DFT results

Q: What does optB86b-vdW give for orthorhombic Co2TaB4 (Immm)?
A: The N(E) within ~0.2 eV of EF is 0.289 states/eV per atom.

Task: estimate the DFT-r2SCAN result for the (110) surface of tetragonal ordered Hf0.2Zr0.8C (I4/mmm) (film thickness 7.0 Å).
Answer: WF 3.7 eV

Task: estimate the DFT-PBEsol result for the (111) surface of cubic SnIn3 (Pm-3m) (film thickness 10.8 Å).
Answer: surface formation energy 0.5 J/m²

Task: estimate the r2SCAN+rVV10 result for a neutral Ca vacancy in CaZn4Si3 (P4/mmm) (32-atom cell).
Answer: N(E) within ~0.4 eV of EF 0.207 states/eV per atom

Task: estimate the DFT-HSE06 result for a neutral Al-on-Ti antisite defect (Al_Ti) in orthorhombic AlPtMo5Ti (Pmm2) (32-atom simulation cell, with respect to the elemental phases) (remark: doubtful: it includes the strain energy of another functional's geometry).
Answer: formation energy E_f 0.5 eV

Task: estimate the rev-vdW-DF2 result for the (001) surface of tetragonal Nb2Ta (I4/mmm) (film thickness 4.9 Å).
Answer: WF 3.8 eV

Q: What does SevenNet-0 (machine-learned potential) give for a neutral Au monovacancy (V_Au) (site 3 of 5) in tetragonal AlAgAu14 (P4/mmm) (32-atom simulation cell, with respect to the elemental phases)?
A: The formation energy E_f is 0.3 eV.

Q: What does AM05 give for Re substituting for Mg in AlB2-type MgB2 (P6/mmm) (1 in 24)?
A: The N(E) within ~0.4 eV of EF is 0.226 states/eV per atom.

Q: What does DFT-PBEsol give for O incorporated on the N sublattice (O_N) (site 2 of 4) in trigonal Ti2ZrN3 (P-3m1) (1 out of 24)?
A: The N(E) within ~0.4 eV of EF is 0.380 states/eV per atom.

Q: What does SevenNet-0 (machine-learned potential) give for tetragonal SnIn2Ti5 (I4/mmm)?
A: The single-crystal elastic constant C44 is 30.81 GPa, the Poisson's ratio (Hill) is 0.402, the longitudinal wave speed cL in a polycrystal is 4.377 km/s, the polycrystalline shear wave velocity is 1.769 km/s and the Debye temperature ΘD from the average sound velocity is 224.7 K.

Q: What does DFT-r2SCAN give for In substituting for Ga in Zn2Ga (I4/mmm) (1 in 9)?
A: The substitution energy E_sub is 0.2 eV.

Task: estimate the N12 result for the (100) surface of monoclinic La3NOS2 (C2/m) (film thickness 7.8 Å) (remark: doubtful: it includes the strain energy of another functional's geometry).
Answer: surface formation energy 1.1 J/m²

Q: What does DFT-PBEsol give for tetragonal Al3Pt4MgCa2 (P-4m2)?
A: The N(E) within ~0.4 eV of EF is 0.420 states/eV per atom.

Task: estimate the DFT-HSE06 result for a neutral O vacancy (next to 1 Mg and 2 Si) in a sheet of MgSnSi2O6 (30-atom cell) (remark: doubtful).
Answer: conduction band minimum below the vacuum level 0.8 eV

Task: estimate the HSE12s result for the (010) surface of monoclinic Ga3Ag3Ca (P2_1/m) (film thickness 10.9 Å).
Answer: N(E) within ~0.2 eV of EF 0.355 states/eV per atom

Task: estimate the rMS-RPBEl result for Cr incorporated on the Pd sublattice (Cr_Pd) (site 2 of 2) in D022 Pd3Nb (I4/mmm) (1 out of 27) (remark: doubtful: it includes the strain energy of another functional's geometry).
Answer: substitution energy E_sub 1.1 eV

Task: estimate the DFT-r2SCAN result for Hf2CrMn3 (R-3m) (remark: doubtful).
Answer: lattice parameter along the a axis 5.190 angstrom and c 11.98 angstrom

Q: What does BEEF-vdW give for the (10-10) surface of hexagonal In2PdLa3Mg3 (P-62m) (film thickness 13.2 Å) (remark: doubtful: it includes the strain energy of another functional's geometry)?
A: The surface formation energy is 1.0 J/m².

Task: estimate the DFT-r2SCAN result for trigonal Yb2O2S (P-3m1).
Answer: N(E) within ~0.4 eV of EF 3.730 states/eV per atom

Task: estimate the DFT-HSE06 result for Pd3Ag2Al (C2/m).
Answer: N(E) within ~0.4 eV of EF 0.210 states/eV per atom

Q: What does DFT-r2SCAN give for cubic WO3 (Pm-3m)?
A: The lattice parameter along the a axis is 3.808 angstrom, the ρ is 6.973 g/cm³, the avg. NN distance rNN is 1.904 angstrom and the mean interatomic distance between oxygen and its 2 nearest neighbouring atoms is 1.904 angstrom.
When WO3 (Pm-3m) is measured, a = 3.772 Å (powder). When WO3 (P21/c) is measured, the density is 7.27 g/cm³.

Task: estimate the TASK result for the (11-20) surface of hexagonal ScSH (P-6m2) (film thickness 8.7 Å).
Answer: conduction band minimum below the vacuum level 2.9 eV

Task: estimate the DFT-PBEsol result for the (100) surface of tetragonal Zn4Th (I4/mmm) (film thickness 4.2 Å) (remark: doubtful).
Answer: N(E) within ~0.2 eV of EF 0.668 states/eV per atom

Task: estimate the DFT-HSE06 result for hexagonal Zn4MnMgSe6 (P-6).
Answer: magnetic moment 0.4 μ_B/atom

Q: What does r2SCAN+rVV10 give for monoclinic Zr2Hf3S2Se8 (Cm)?
A: The volume per atom is 25 Å3/atom.

Task: estimate the HSE06+D3(BJ) result for Re substituting for Se (site 1 of 3) in HfSe3 (P21/m) (1 in 24) (remark: doubtful: it includes the strain energy of another functional's geometry).
Answer: substitution energy E_sub 2.7 eV

Q: What does DFT-r2SCAN give for a neutral Fe vacancy in Mg2FePd9 (P4/mmm) (48-atom cell)?
A: The average outward relaxation of the first-neighbor shell around the defect is -0.002 angstrom and the maximum host-atom displacement is 0.027 angstrom.

Task: estimate the DFT (LDA) result for the (11-20) surface of LaNiCu2 (R3m) (4.1 Å film).
Answer: N(E) within ~0.2 eV of EF 0.626 states/eV per atom

Task: estimate the DFT-PBEsol result for Bi substituting for Ag (site 1 of 2) in 4H-Ag (P63/mmc) (1 in 48).
Answer: substitution energy E_sub 0.4 eV

Q: What does SevenNet-0 (machine-learned potential) give for Zr incorporated on the Hf sublattice (Zr_Hf) in tetragonal HfYGe (P4/nmm) (1 out of 8)?
A: The substitution energy E_sub is -0.1 eV.

Task: estimate the DFT-r2SCAN result for monoclinic Al2GaIn3AsP5 (Cm).
Answer: me* 0.15 m0

Q: What does rev-vdW-DF2 give for Te incorporated on the I sublattice (Te_I) in monoclinic NaH2I (P2_1/m) (1 out of 8)?
A: The substitution energy E_sub is 2.8 eV.